P8S9 in R-3m by HSE06+D3(BJ) → theoretical smallest direct gap 0.687 eV
C₄H₈N₂S₄ in C2/m by rVV10 → hole mass (harmonic mean over directions) 0.959 m_e
Ru₂Ni in Cmcm by MACE-MPA-0 (machine-learned potential) (remark: without LO-TO splitting) → highest zone-center phonon 201 cm-1
LaPtAs in I41md by PBEsol+SOC → theoretical band gap 0.00 eV
Nb4Ga3Al in Pmm2 by r²SCAN+SOC → formation energy -0.40 eV/atom
Zn₃SiSe₂F₆ in P-3m1 by CAM-B3LYP → theoretical smallest direct gap 7.011 eV
HfTi₄W₅ in P4/mmm by r²SCAN+D3(BJ)+SOC → formation energy 0.15 eV/atom
Bi₂GeO₅ in Cmc2₁, -3.6% uniaxial strain along [010], other dimensions held by GAM → theoretical band gap 2.73 eV [measured: Bi2GeO5 (orthorhombic, Cmc21): optical gap = 3.35 eV (powder, nanostructure, from absorption edge near 370 nm, nanosheet microflowers, UV-vis diffuse reflectance)]
Pt2Ga2Sn in P-3m1 by PBEsol → volume 18.0 Å³/atom
Cs2RbBiF6 in Fm-3m by PBEsol → volume 23.4 Å³/atom [measured: volume = 22.96 Å³/atom (diffraction)]
CaAu₄In₂ in I4/mmm by PET-OMAD-S (machine-learned potential) (remark: without LO-TO splitting) → highest zone-center phonon 219 cm-1
Mg₄Ga₂N in I4₁/amd by PET-MAD-S 1.6 (machine-learned potential) → formation energy -0.44 eV/atom